SrCuScTe3 (space group Pnma) was studied in r2SCAN, where its magnetic moment per atom equals 0.00 μ_B/atom.
Within Meep, on r2SCAN with the gap of HSE06, BiGaTeO6 (space group P-31c) is found to have a flat-lens zone efficiency η under 365 nm illumination of 75.5 %.
Hf2NbIn (space group P4/mmm) was studied in r2SCAN, where its theoretical density equals 11.22 g/cm^3, its energy relative to the most stable decomposition products equals -5 meV per atom, its atomisation energy per atom equals 5.57 eV/atom and its N(EF) equals 0.83 per eV per atom.
Within r2SCAN, SmTh3N4 (space group Pm-3m) is found to have a shear modulus G of 94 GPa and a Young's modulus (Y) of 241 GPa.
Ga4GeSb2Se (space group I-42m) was studied in AMSET without the carriers' screening of phonons (r2SCAN's bands fitted to HSE06's, with spin-orbit coupling), where its hole mobility at 600 K (AMSET) equals 128 cm² V⁻¹ s⁻¹, its maximum p-type power factor at 600 K from AMSET equals 33.9 μW/(cm K²), its p-type Seebeck coefficient S (10¹⁹ cm⁻³, 600 K, AMSET) equals 340 μV K⁻¹, its ZT_max (p-type, T = 600 K, κph assumed) equals 1.05, its AMSET hole mobility along the second-best axis at 600 K equals 127 cm² V⁻¹ s⁻¹ and its inverse hole lifetime due to polar phonons in the impurity-free crystal at 600 K equals 27.3 per ps.
Within r2SCAN, Sc5Zr3N8 (space group R-3m) is found to have a shear modulus G of 175 GPa and a Young's modulus (Y) of 420 GPa.
Th5AsS4 (space group Immm) was studied in the Boltzmann equation for a metal (on r2SCAN's electron-phonon coupling, with PBEsol's spin-orbit correction), where its electron λ_mfp (300 K, r2SCAN, any SOC correction applied) equals 7.5 nm, its phonon-limited electrical resistivity at 300 K (r2SCAN, including any spin-orbit correction) equals 18.32 uOhm cm, its line resistivity at 8 nm linewidth and 300 K (square cross-section, r2SCAN with any spin-orbit coupling correction) equals 29.1 uOhm cm, its Drude relaxation time at 300 K (r2SCAN, with any spin-orbit correction) equals 10.8 fs, its maximum-to-minimum directional resistivity ratio equals 1.11 and its phonon-limited electrical resistivity at 300 K in the lowest-resistivity direction equals 17.60 uOhm cm.
Li2In2GeS6 (space group Cc) was studied in r2SCAN+rVV10, where its magnetic moment per atom equals 0.00 μ_B/atom.
Within r2SCAN+U with independent particles and r2SCAN+U's gap, at long wavelengths, Pr2CuFeO6 (space group P2_1/c) is found to have an independent-particle birefringence Δn in the long-wavelength limit of 0.075 and an index of refraction n(λ → ∞) at the independent-particle level of 3.26.
The (103) face of MgSnAsP (space group I2_12_12_1) was studied in r2SCAN+rVV10 (remark: may be polar), where its specific surface energy equals 0.92 J m⁻².
Within r2SCAN, titanium silicon carbide MAX phase is found to have a volume per atom of 12.0 A^3/atom. Experimentally, Ti3SiC2 (P63/mmc) has a volume of 12.06 Å³/atom (diffraction).
Within G0W0@r2SCAN, Mg2HgSe3 (space group Cc) is found to have a hole complexity factor (G0W0) of 1.4, a minimum directional hole effective mass (G₀W₀) of 0.63 m_e, a G0W0 hole effective mass along the heaviest direction of 2.56 m_e, an assured hole complexity factor (G0W0) of 1.4 and an assured valence-band density of states effective mass in the G0W0 approximation of 1.39 m_e.